Calculations on Al2Cu5Pd (space group P-4m2, No. 115) with r²SCAN yield a volume of 12.5 Å³/atom.

Calculations on Co3La4O9 (space group Pnma, No. 62) with r²SCAN+U yield a volume of 13.8 Å³/atom.

With r²SCAN, we obtain for Ru2CaSi2 (space group I4/mmm, No. 139) a volume of 16.9 Å³/atom.

With r²SCAN, we obtain for SnZrSm (space group P4/nmm, No. 129) a volume of 27.3 Å³/atom.

Calculations on Sn2CdMgP4 (space group I-4, No. 82) with HSEsol yield a volume of 24.6 Å³/atom.

Calculations on orthorhombic GeSe with rev-vdW-DF2 yield a volume of 23.5 Å³/atom. In experiments on it, the volume is 22.91 Å³/atom (diffraction).

With r²SCANh, we obtain for Zn2CdS3 (space group Fdd2, No. 43) a volume of 21.3 Å³/atom.

With r²SCAN, we obtain for Hf4ScN5 (space group R-3m, No. 166) a volume of 11.5 Å³/atom.

Calculations on melilite-type V2ZnNa2O7 with HSE yield a volume of 14.7 Å³/atom.

Calculations on marcasite FeTe2 (space group Pnnm) with r²SCAN yield a volume of 21.2 Å³/atom. Experimentally, it has a volume of 21.44 Å³/atom (diffraction).

Calculations on NiFe2B (space group Pnma, No. 62) with r²SCAN yield a volume of 9.8 Å³/atom.

With r²SCAN, we obtain for Al4As2O9 (space group Pbam) a volume of 11.3 Å³/atom.

Calculations on K2SrAu4 (space group R-3m) with r²SCAN+rVV10 yield a volume of 33.5 Å³/atom.

With r²SCAN, we obtain for Zr10NiSnSb4 (space group I422) a volume of 21.6 Å³/atom.

With r²SCAN+rVV10, we obtain for PbGa2O4 (space group Ama2) a volume of 14.9 Å³/atom. In the lab, PbGa2O4 (Ama2) shows a volume of 15.07 Å³/atom (diffraction).

With r²SCAN, we obtain for InAu4Sc (space group I-4, No. 82) a volume of 19.3 Å³/atom.

With r²SCAN, we obtain for YCoSb2 (space group P4/nmm) a volume of 22.3 Å³/atom.

Calculations on hexagonal TiB2 with r²SCAN yield a volume of 8.5 Å³/atom. Experiment gives TiB2 (P6/mmm) a volume of 8.55 Å³/atom (diffraction).

Calculations on Cu2CdGeTe4 (space group I-42m) with HSE yield a volume of 28.9 Å³/atom.

Calculations on MgBe2Te3 (space group Cc) with r²SCAN+rVV10 yield a volume of 25.7 Å³/atom.

Calculations on Pd3Nb13 (space group Amm2, No. 38) with r²SCAN yield a volume of 17.4 Å³/atom.

Calculations on Ta4W3 (space group I4/mmm) with r²SCAN yield a volume of 17.0 Å³/atom.

Calculations on fluorite-type In2Au with r²SCAN yield a volume of 23.6 Å³/atom. Experiment gives it a volume of 22.91 Å³/atom (diffraction).

With r²SCANh, we obtain for MgBeTe2 (space group I-42d) a volume of 27.6 Å³/atom.